Compound; Space group; Case; experiment; Functional; Theoretical smallest direct gap [eV]
tetragonal ordered ZnSe0.5Te0.5; P-4m2, #115; -; ZnSe0.5Te0.5 (alloy, F-43m): band gap 2.3 eV; HSEsol; 1.887
rhombohedral HgBaF4; R-3m, #166; using the BaCdF4 cell parameters; -; HSE06@PBE; 4.543
B3NP2; Imm2; +3% biaxial strain in the (100) plane; -; GFN1-xTB (tight binding); 2.122
trigonal ordered Mg0.5Zn0.5Te; P3m1, #156; biaxially strained by +4.5% in the (11-20) plane, cell otherwise fixed; -; RPBE; 0.916
rhombohedral ordered Ge0.75Si0.25O2; R-3, #148; under biaxial strain of -3% in the (10-10) plane; -; HSE06@PBE; 4.050
tetragonal CdCl2; P-4m2, #115; -; CdCl2 (R-3m): band gap 6.4 eV (single crystal, near-normal-incidence reflectance); GW (G₀W₀@LDA); 5.182
tetragonal ordered Hf0.5Zr0.5O2; P-4m2, #115; under biaxial strain of +1.2% in the (001) plane; -; HSE06; 5.803
monoclinic AlGaY6N8; C2/m, #12; -; -; RPBE; 0.843